Simulation summary

Calculations on Ti4Ru2NiPtBi4 (I-4) with DFT-LDA (remark: doubtful: it includes the strain energy of another functional's geometry) yield an energy of formation of -0.30 eV per atom.

Calculations on Pb substituting for Si (6-fold site) in Sc2ZrNi4Si4 (Immm) (1 in 16) with DFT-LDA yield a density of states within about 0.4 eV of the Fermi level of 0.562 states/eV per atom.

With HSE06 hybrid DFT, we obtain for a neutral missing As atom ($\mathrm{v_{As}}$) (site 3 of 3) in orthorhombic Al$_{7}$P$_{3}$As$_{3}$Sb (#44) (28-atom cell) a theoretical widest gap near the Fermi level of 0.451 eV and a theoretical gap between filled and empty levels of 0.000 eV.

With DFT-LDA, we obtain for the rhombohedral PdNiCu$_{2}$(11-20) surface (#166) (7.8 Å film) a work function of 4.95 eV.

Calculations on trigonal Zr$_{3}$S$_{3}$Se$_{2}$Te (#156) with TM (remark: doubtful: it includes the strain energy of another functional's geometry) yield an energy of formation of -1.44 eV per atom.

Measurements on undoped KBiSe2 (R-3m) find a band gap of 1.09 eV (powder, diffuse reflectance). With HSE06 hybrid DFT, we obtain for a neutral missing Bi atom ($\mathrm{v_{Bi}}$) in rhombohedral KBiSe$_{2}$ (#160) (28-atom cell) a theoretical widest gap near the Fermi level of 1.980 eV and a theoretical gap between filled and empty levels of 0.000 eV.

Calculations on a P atom occupying a N lattice site ($\mathrm{P_{N}}$) (site 1 of 3) in triclinic Zr$_{7}$C$_{2}$N$_{5}$ (#2) (1 in 10) with r²SCAN+D3(BJ) (remark: doubtful: it includes the strain energy of another functional's geometry) yield a substitution energy of 2.90 eV.

With PET-MAD-S 1.6 (machine-learned potential), we obtain for rhombohedral Fr$_{2}$HCl (#166) a shear modulus (Hill average) of 6.50 GPa, a Young's modulus (Hill average) of 16.51 GPa, an elastic constant C11 of 20.62 GPa, an elastic constant C12 of 7.65 GPa, an elastic constant C13 of 7.22 GPa and an elastic constant C33 of 22.90 GPa.

With MN15-L, we obtain for scheelite calcium tungsten oxide a theoretical widest gap near the Fermi level of 5.092 eV and a theoretical gap between filled and empty levels of 5.092 eV.

Calculations on Ge substituting for Mo (site 1 of 2) in MoN (P63/mmc) (1 in 16) with r2SCAN meta-GGA yield a lattice constant a of 2.849 Å, a lattice constant c of 11.52 Å, a mean distance from the doped site to its 6 nearest neighbours of 2.342 Å and a change in volume per atom of 1.321 %.

Calculations on the (100) surface of Fe2TlS2 (I4/mmm) (3.6 Å film) with DFT (PBEsol) yield a mean distance to the nearest neighbour of 2.271 Å, a distance between the film's outermost nuclei of 2.663 Å and a shortest distance between two atoms of 2.099 Å.

With vdW-DF-cx, we obtain for the orthorhombic Ti$_{3}$Nb(010) surface (#38) (4.7 Å film) a density of states within about 0.2 eV of the Fermi level of 1.681 states/eV per atom.

Calculations on ZrNb3V8 (P3m1) with AM05 yield a density of states within about 0.4 eV of the Fermi level of 1.212 states/eV per atom.

With r2SCAN meta-GGA, we obtain for the tetragonal SrCuMnGe$_{2}$(100) surface (#119) (4.2 Å film) (remark: doubtful: it includes the strain energy of another functional's geometry) a surface energy of 1.06 J/m².

Calculations on a neutral S-on-Pt antisite ($\mathrm{S_{Pt}}$) (site 2 of 2) in trigonal HfSn$_{2}$Pt$_{2}$S$_{10}$ (#156) (45-atom cell) with r²SCAN+rVV10 yield a mean outward shift of the defect site's first shell of neighbours of 0.071 Å and a largest shift of a host atom of 0.081 Å.

Calculations on the monoclinic Pd$_{8}$Zn$_{2}$Sb(110) surface (#12) (3.9 Å film) with HSE06 hybrid DFT yield a work function of 4.68 eV.

With DFT (PBEsol), we obtain for hexagonal Sc$_{2}$TiZn$_{6}$ (#191) a density of states within about 0.2 eV of the Fermi level of 0.735 states/eV per atom, a spin polarisation near the Fermi level of -9.01 %, a shear modulus (Hill average) of 65.42 GPa, a Young's modulus (Hill average) of 160.0 GPa, an elastic constant C11 of 214.3 GPa and an elastic constant C12 of 52.86 GPa.

Calculations on the trigonal Mg$_{6}$Ir$_{2}$Ag(10-10) surface (#164) (7.9 Å film) with HSE12s yield a work function of 3.82 eV.

With MS-B86bl, we obtain for a neutral In interstitial in PdIn6 (P4/mmm) (28-atom cell) a density of states within about 0.4 eV of the Fermi level of 0.439 states/eV per atom.

With HSE06 hybrid DFT, we obtain for a N atom occupying a C lattice site ($\mathrm{N_{C}}$) (site 5 of 6) in trigonal Ta$_{2}$TiSi$_{3}$C$_{6}$ (#156) (1 in 18) a density of states within about 0.4 eV of the Fermi level of 0.229 states/eV per atom.

Calculations on orthorhombic GeSi$_{7}$ (#31) with r²SCANh yield a theoretical widest gap near the Fermi level of 1.188 eV and a theoretical gap between filled and empty levels of 1.188 eV.

With DFT (PBEsol), we obtain for the tetragonal MgY$_{5}$Sc$_{4}$(101) surface (#123) (10.2 Å film) a mean distance to the nearest neighbour of 3.195 Å, a distance between the film's outermost nuclei of 9.263 Å and a shortest distance between two atoms of 2.980 Å.

Calculations on a La atom occupying a Nb lattice site ($\mathrm{La_{Nb}}$) in A15 niobium stannide (#223) (1 in 24) with DFT (PBEsol) yield a density of states within about 0.4 eV of the Fermi level of 1.104 states/eV per atom.

With rVV10, we obtain for monoclinic In$_{6}$TeS$_{2}$Se$_{3}$ (#8) a shear modulus (Hill average) of 12.60 GPa, a Young's modulus (Hill average) of 32.72 GPa and a Poisson's ratio (Hill average) of 0.299.